When MgZnO2 in P3m1 is calculated with MACE-MPA-0 (machine-learned potential), the mean atomic volume is 12.3 Å3/atom.
We ran LDA on GeBiSbTe4 in P2, monoclinic and found that its mean atomic volume is 31.8 Å3/atom.
We ran GGA-PBE on In3AlGa2P3As3 in P31m, trigonal (-0.5% biaxial strain in the (0001) plane) and found that its mean atomic volume is 24.8 Å3/atom.
We ran GGA-PBE on CaTiO2Se in Amm2 and found that its mean atomic volume is 16.6 Å3/atom.
When In3GaTe4 in I-42m is calculated with GGA-PBE, the mean atomic volume is 33.3 Å3/atom.
When SnGe3Si2N8 in Pm, monoclinic (-1.6% uniaxial strain along [010]) is calculated with SevenNet-0 (machine-learned potential), the mean atomic volume is 12.5 Å3/atom.
When orthorhombic tridymite (SiO2) in C222_1, orthorhombic (-0.8% biaxial strain in the (100) plane) is calculated with PET-OMat-S (machine-learned potential), the mean atomic volume is 15.3 Å3/atom. Measurements on unstrained SiO2 (C2221) find a volume of 15.08 Å³/atom (diffraction).
When Si3Sb4 in I-43d, cubic is calculated with PET-OMat-S (machine-learned potential), the mean atomic volume is 27.6 Å3/atom.
When BeGeCTe in I2_12_12_1, orthorhombic (-1.6% uniaxial strain along [100]) is calculated with PET-OMAD-S (machine-learned potential), the mean atomic volume is 16.5 Å3/atom.
When ScInO3 in R3c, rhombohedral is calculated with r²SCAN, the mean atomic volume is 12.2 Å3/atom.
We ran PET-OMAD-S (machine-learned potential) on TiTaWMo in Cmm2 (-0.8% biaxial strain in the (010) plane) and found that its mean atomic volume is 15.9 Å3/atom.
We ran GGA-PBEsol on NbCrSi in P-62m, hexagonal (-0.8% uniaxial strain along [11-20]) and found that its mean atomic volume is 13.6 Å3/atom.
We ran GFN1-xTB (tight binding) on hexagonal close-packed Pd (-2% biaxial strain in the (10-10) plane) and found that its mean atomic volume is 15.8 Å3/atom. Experiment gives unstrained Pd (Fm-3m) a volume of 14.71 Å³/atom (diffraction).
We ran GGA-PBEsol on Ti3V2CN4 in R3m, rhombohedral and found that its mean atomic volume is 9.0 Å3/atom.
When Ti2Mo2CN in Imm2, orthorhombic is calculated with GGA-PBEsol, the mean atomic volume is 12.2 Å3/atom.
When 2H-WSe2 is calculated with rev-vdW-DF2, the mean atomic volume is 20.6 Å3/atom. Measurements on it find a volume of 20.26 Å³/atom (diffraction).